Simulation summary

formula	symmetry	system	method	computed band gap [eV]	experimental value
Mn5Al2	C2/m, No. 12	external pressure of 6 GPa	GGA-PBEsol	0.00	-
Ta3MoAl2C2	P3m1	-	HSE	0.00	-
3R-InSe	-	under biaxial strain of +1.2% in the (0001) plane	mTASK	1.42	unstrained InSe (γ, R3m): band gap = 1.29 eV
WSSe	R3m	at 4 GPa	r2SCAN+D3(BJ)	0.85	WSSe (R3m): optical gap = 1.77 eV (film, 1 layer, 295 K, micro-photoluminescence peak)
wurtzite MgTe	-	under biaxial strain of +1.5% in the (0001) plane	HSE12s	3.16	unstrained MgTe (β, wurtzite, P63mc): band gap = 3.49 eV (direct)
Al6As5Sb	P-4m2, No. 115	external pressure of 2 GPa	HSE	1.68	-
La2IrGaSb	P4/mmm, No. 123	-	HSE	0.00	-
Mg2CdZn2Te5	I-4m2, No. 119	-	r2SCAN+rVV10	1.85	-
Cu2GeTe3	Imm2, No. 44	under biaxial strain of -1% in the (010) plane	PBEsol+D3(BJ)	0.00	-
Mg5Au3	Cmmm, No. 65	-	DFT-LDA	0.00	-
SnGe5	Imm2	-	r²SCAN	0.00	-
AgAu2In	P4/mmm, No. 123	-	HSE	0.00	-